Computed values

Q: What does r2SCAN give for hexagonal ZrTaNb₂N₄ [P-6m2] (+3% uniaxial strain along [0001])?
A: The lattice parameter along the a axis is 2.992 Å, the lattice parameter c is 11.52 Å, the volumetric mass density is 9.560 g/cm³, the mean NN distance is 2.225 Å, the min. Ta–1NN distance is 2.235 Å and the maximum first-shell Ta–neighbour separation r_max is 2.235 Å.

Task: estimate the PBEsol result for orthorhombic Ta₃VW₂N₆ [Pmm2].
Answer: volume 10 Å3/atom

Task: estimate the rVV10 result for tetragonal TaV₄Si₃ [I4/mcm] (remark: doubtful: it includes the strain energy of another functional's geometry).
Answer: formation enthalpy -0.4 eV/atom

Task: estimate the PBE+D3(BJ) result for monoclinic SnZnO₂ [Cm].
Answer: formation enthalpy -1.3 eV/atom

Task: estimate the PBE result for 3R-WS2 [R3m].
Answer: calculated VBM–CBM gap 0.9 eV
Experiment gives it an optical gap of 2.07 eV (3R).

Task: estimate the PET-OMat-S (machine-learned potential) result for monoclinic RuNiGeSi [P2₁/m] (+3% biaxial strain in the (010) plane).
Answer: volume 14 Å3/atom

Task: estimate the PBEsol result for orthorhombic Ni₂GeSi [Pmc2₁] (remark: doubtful: it includes the strain energy of another functional's geometry).
Answer: formation enthalpy -0.4 eV/atom

Q: What does PW91 give for zinc blende indium antimonide [F-43m]?
A: The volume is 36 Å3/atom.
In experiments on it, the volume is 33.85 Å³/atom (diffraction).

Task: estimate the SCAN result for Si5C3Ge2 [R3m] (+3% biaxial strain in the (0001) plane).
Answer: D(E) averaged from about 0.2 eV below to about 0.2 eV above EF 0.177 states/eV per atom

Q: What does PET-MAD-S 1.6 (machine-learned potential) give for trigonal tellurium [P3₁21] (+1% biaxial strain in the (0001) plane, other dimensions held)?
A: The softest optical mode frequency at q = 0 (negative if unstable) is 82.44 1/cm.

Task: estimate the PBEsol result for monoclinic AuCu₃Sn₄ [C2/m] (-2.25% biaxial strain in the (001) plane).
Answer: lattice parameter along the a axis 12.21 Å, lattice constant b 4.099 Å, lattice parameter c 7.284 Å, volumetric mass density 9.500 g/cm³, mean NN distance 2.561 Å and min. Sn–1NN distance 2.610 Å

Task: estimate the PW91 result for a sheet of InGaS2.
Answer: valence band maximum below the vacuum level 6.4 eV

Q: What does PBE give for A15 Nb₃Si [Pm-3n] (at 2 GPa)?
A: The calculated VBM–CBM gap is 0.0 eV.
In experiments on Nb3Si (Pm-3n) at ambient pressure, the band gap is 0 eV (a metal, no gap).

Task: estimate the SevenNet-0 (machine-learned potential) result for cubic cesium bismuthide [Fm-3m].
Answer: volume 50 Å3/atom

Task: estimate the optB88-vdW result for trigonal VSeTe [P-3m1].
Answer: calculated VBM–CBM gap 0.0 eV

Q: What does PBE+D3 give for monoclinic Ge₃Si₃Sb₈ [Pm] (remark: doubtful)?
A: The D(E) averaged from about 0.4 eV below to about 0.4 eV above EF is 0.311 states/eV per atom.

Task: estimate the r²SCAN+D3(BJ) result for orthorhombic Y₃Sc₄InN₈ [Pmmm] (remark: without LO-TO splitting).
Answer: ω_max(Γ) 677 1/cm

Task: estimate the PBEsol result for cubic Li₂InPb [Fm-3m].
Answer: volume 20 Å3/atom

Task: estimate the PBE+D3(BJ) result for a 2D sheet of CaZnCl₄.
Answer: valence band maximum below the vacuum level 8.0 eV

Q: What does r2SCAN give for monoclinic PbSn₉ [C2]?
A: The N(EF) is 0.413 states/eV per atom.

Task: estimate the HSE06 result for a 2D sheet of GeSb₂SeTe₃ (+0.5% uniaxial strain along a shortest lattice vector) (remark: doubtful).
Answer: electron affinity χ 4.7 eV

Q: What does HSE06 give for tetragonal In₂PAs [P-4m2]?
A: The calculated VBM–CBM gap is 0.7 eV.

Q: What does optB88-vdW give for trigonal Ti₂SSe₂Te [P3m1] (+3% biaxial strain in the (0001) plane) (remark: doubtful)?
A: The D(E) averaged from about 0.2 eV below to about 0.2 eV above EF is 0.506 states/eV per atom.

Q: What does GFN1-xTB (tight binding) give for SnSi4C5 [P3m1] (-3.6% biaxial strain in the (0001) plane, other dimensions held)?
A: The strain energy Es is 54.15 meV/atom and the mean biaxial stress (tension positive) is -22.37 GPa.